Zr₃Ti₃CrN₇ (Cm) by r2SCAN → net moment 0.17 μB per atom
CrCo3Tl2Se4 (P-4m2) by LDA (remark: doubtful) → net moment 0.37 μB per atom
Mn3FeGe4 (R3) by PBEsol → net moment 0.90 μB per atom
BaHgFeAs2 (F222) by PBE → net moment 0.00 μB per atom
Co (Im3̄m) by r2SCAN → net moment 1.91 μB per atom [experiment: saturation moment per atom 1.41 μB (bcc)]
SrCaCo2O5 (Pmmm), -2.4% biaxial strain in the (001) plane, other dimensions held by PBEsol → net moment 0.55 μB per atom
CeAgCuGe₂ (I4̄m2), (001) biaxial strain, ε = -0.5% by PBE → net moment 0.14 μB per atom
CuH₄NiO₄ (P1̄) by LDA → net moment 0.20 μB per atom
β-Fe₂PO₅, +1.6% [001] uniaxial strain by r2SCAN → net moment 0.00 μB per atom
VOBr, sheet, +4% uniaxial strain along a shortest lattice vector by PBE → net moment 0.67 μB per atom
SrFeCO₂ (P4/mmm), +1.5% [001] uniaxial strain, lateral dimensions fixed by PBEsol → net moment 0.35 μB per atom
FeMoSi₂ (P2₁) by PBEsol → net moment 0.07 μB per atom
BiFeO3 (R3c), +1.5% biaxial strain in the (0001) plane, other dimensions held by PBEsol (remark: not the ground state) → net moment 0.67 μB per atom [experiment: BiFeO3 (perovskite): saturation moment per atom 0.01 μB (in a saturating field, 5 K, weak ferromagnetism of canted antiferromagnet, epitaxial film, SQUID magnetometry)]
RuMnCl₆, isolated sheet by PBEsol (remark: doubtful) → net moment 0.38 μB per atom
L10 PdFe (P4/mmm) by vdW-DF2 → net moment 1.60 μB per atom [experiment: Fe0.5Pd0.5 (alloy, Fm-3m): saturation moment per atom 1.586 μB]
layered perovskite K₂MnF₄ by r2SCAN+rVV10 → net moment 0.00 μB per atom
VHfTaSe₆ (P3m1) by LDA → net moment 0.10 μB per atom
Sc2MnS4 (Fd-3m), +1.6% uniaxial strain along [001] by PW91 → net moment 0.71 μB per atom
MnGa4 (Im-3m), +3.6% biaxial strain in the (001) plane by PBEsol → net moment 0.00 μB per atom
Fe4ZnB4Si (Cmmm), spins ferromagnetic by LAK → net moment 0.61 μB per atom
FeCoB₂ (P2₁/m), +4.5% [001] uniaxial strain by PBEsol → net moment 0.29 μB per atom
LaVGe₄ (F222) by WC → net moment 0.12 μB per atom
Mn₃Co₃Ga₂ (R3̄m) by PBE (remark: doubtful) → net moment 0.31 μB per atom
MnRu₃ (Cmmm) by PBE → net moment 1.01 μB per atom
Ho (P6₃/mmc) by PBE → net moment 3.66 μB per atom [experiment: saturation moment per atom 10.34 μB (low-temperature saturation magnetization)]
VSnS₄ (P3̄m1) by LDA → net moment 0.16 μB per atom
Co₇Pd₃ (P3m1) by PBE → net moment 1.31 μB per atom
MoSnS₂Se₂ (P3m1), fixed ZrSnS₂Se₂ cell by rev-vdW-DF2 → net moment 0.14 μB per atom
Cu₂MnBr₆, isolated sheet, under an in-plane biaxial strain of +3% by PBE → net moment 0.33 μB per atom
CoSi₂ (P6/mmm) by WC (remark: doubtful) → net moment 0.00 μB per atom
Mn₃Ru₃In₂C₂ (P4mm) by PBE → net moment 0.76 μB per atom
NbCo (Pm3̄m) by PBEsol → net moment 0.00 μB per atom